Computed values

1. S4 Si1 Sr2 (space group Ama2, no. 40): r2SCAN0 calculated widest gap near the Fermi level 5.419 eV, calculated gap between filled and empty levels 5.419 eV; vs experiment: S4 Si1 Sr2 (monoclinic P21/m): band gap 4.35 eV (powder, diffuse reflectance)